Computed values

tetragonal NaBiW2O8 [I-4, #82] | MS-B86bl | calculated Eg: 3.20 eV; vs measured: NaBiW2O8 (alloy, I41/a): band gap = 3.47 eV (optical absorption)
BaCaSbBr [R-3m] | HSE06 | calculated Eg: 2.60 eV
rhombohedral B5Bi2As2Sb [R3m, #160], biaxial ε∥ = +1%, (0001) plane | PBEsol | calculated Eg: 0.30 eV
rhombohedral Mg2IrCu3 [R-3m, #166] | HSE06 | calculated Eg: 0.00 eV
Tl2SeSO5 [P1], on the lattice of Cs2SeSO5 | evGW0@r2SCAN | calculated Eg: 5.93 eV
rhombohedral MgSiO3 [R32, #155], at 4 gigapascals | DD-RSH-CAM | calculated Eg: 9.54 eV; vs measured: MgSiO3 (enstatite, Pbca) at ambient pressure: band gap = 8.8 eV (300 K, normal-incidence specular reflectance)
monoclinic AgZnScSe3 [Cm, #8] | PBEsol | calculated Eg: 1.25 eV
orthorhombic Mg3GeO [Imma, #74] | r²SCAN | calculated Eg: 0.00 eV